We ran r2SCAN meta-GGA on Sm<sub>2</sub>HfN<sub>3</sub> (P-3m1) and found that its ρ is 10.10 g/cm3, its energy above the convex hull of competing phases is 14 meV/atom and its density of states at the Fermi level is 0.18 per eV per atom.
We ran r2SCAN+rVV10 on HfNb<sub>3</sub>S<sub>2</sub> (Pmma) and found that its ρ is 8.13 g/cm3, its atomisation energy per atom is 6.47 eV/atom and its density of states at the Fermi level is 0.454 per eV per atom.
We ran r2SCAN+rVV10 on TlGeAsO6 (P312) and found that its formation enthalpy is -1.4 eV/atom.
When Sm<sub>6</sub>MoO<sub>12</sub> (R-3) is calculated with r2SCAN+rVV10, the CBM effective mass is 8.45 m₀.
When Sc<sub>2</sub>NbGaC<sub>2</sub> (P6<sub>3</sub>/mmc) is calculated with r2SCAN meta-GGA, the modulus of rigidity (G) is 97 GPa and the Young's modulus is 237 GPa.
When the (1 -1 1) facet of Ag<sub>8</sub>Al<sub>7</sub>MoF<sub>32</sub> (P-1) is calculated with r2SCAN meta-GGA, the surface energy is 0.6 J m-2.
We ran r2SCAN meta-GGA on the (1 0 1) facet of GeS<sub>2</sub> (I-42d) and found that its surface energy is 0.1 J m-2.
When Li2Mg3Al2Te2Se5 (P-3m1) is calculated with r2SCAN meta-GGA, the ρ is 3.89 g/cm3, the energy above the convex hull of competing phases is 86 meV/atom and the atomisation energy per atom is 3.48 eV/atom.
We ran r2SCAN+rVV10 on the (1 2 0) facet of Li<sub>4</sub>CuGa<sub>2</sub>SbS<sub>8</sub> (Pmn2<sub>1</sub>) and found that its surface energy is 0.5 J m-2.
When the (1 3 1) facet of YCoGe<sub>2</sub> (Cmcm) is calculated with r2SCAN meta-GGA (remark: on (131), nearest to Co), the final-state energy for CH<sub>4</sub> dissociation onto adjacent sites (r2SCAN) is -0.03 eV.
We ran r2SCAN meta-GGA on the (0 0 1) facet of HfTi<sub>2</sub>N<sub>3</sub> (Cmmm) and found that its surface energy is 1.6 J m-2.
We ran r2SCAN+rVV10 on ilmenite-type LiTaO3 (R-3) and found that its formation enthalpy is -2.9 eV/atom. Measurements on LiTaO3 (hexagonal, R3c) find a formation enthalpy of -1419.2 kJ/mol, or -2.9418 eV/atom (298 K).
When SrO (P6<sub>3</sub>/mmc) is calculated with r2SCAN meta-GGA, the incompressibility is 93 GPa. Experiment gives SrO (Fm-3m) a bulk modulus of 84.4 GPa (240 K, from single-crystal elastic constants).
We ran r2SCAN meta-GGA on the (2 0 1) facet of V<sub>2</sub>CuGa<sub>4</sub> (P4/mbm) and found that its work function is 4.3 eV.
When a Li<sub>Zn</sub> center in Rb<sub>12</sub>Zn<sub>17</sub>GeS<sub>24</sub> (C2) is calculated with derived from HSE06, and from the study of a defect (r2SCAN, against HSE06's band edges, with one trapped carrier's self-interaction removed), the impurity acceptor level depth, measured from the closest band edge is 1.26 eV.
When Hf4Ga3 (I-43d) is calculated with r2SCAN meta-GGA (remark: the magnetic order is undecided), the site magnetic moment (max.) is 0.14 μ_B, the volume magnetization μ<sub>0M</sub> is 0.09 T and the abs(P(E<sub>F</sub>)) is 40 %.
When the (10-10) facet of Ti<sub>2</sub>AlO (P6<sub>3</sub>/mmc) is calculated with r2SCAN meta-GGA, the work function is 3.6 eV.
We ran r2SCAN meta-GGA on PdSn2 (Fm-3m) and found that its cell volume per atom is 23 Å^3/atom. Experiment gives PdSn2 (I41/acd) a volume of 21.37 Å³/atom (diffraction).
We ran HSE06 hybrid DFT on La<sub>2</sub>Zn<sub>2</sub>SbAsO<sub>2</sub> (Pmma) and found that its calculated VBM–CBM gap is 1.0 eV.
When ScCoPt<sub>5</sub>Sn (P4/mmm) is calculated with r2SCAN meta-GGA, the cell volume per atom is 16 Å^3/atom.
When Na<sub>2</sub>AgZn<sub>2</sub>TaO<sub>6</sub> (C2/m) is calculated with HSE06 hybrid DFT, the calculated VBM–CBM gap is 2.8 eV.
We ran r2SCAN+rVV10 on Pa<sub>3</sub>BrO<sub>8</sub> (C2/m) and found that its cell volume per atom is 15 Å^3/atom.
We ran r2SCAN meta-GGA on ScGa<sub>2</sub>Al (P-3m1) and found that its magnetic moment per atom is 0.0 μ_B/atom.
We ran r2SCAN+rVV10 on AlHI<sub>2</sub> (P2<sub>1</sub>) and found that its incompressibility is 8 GPa.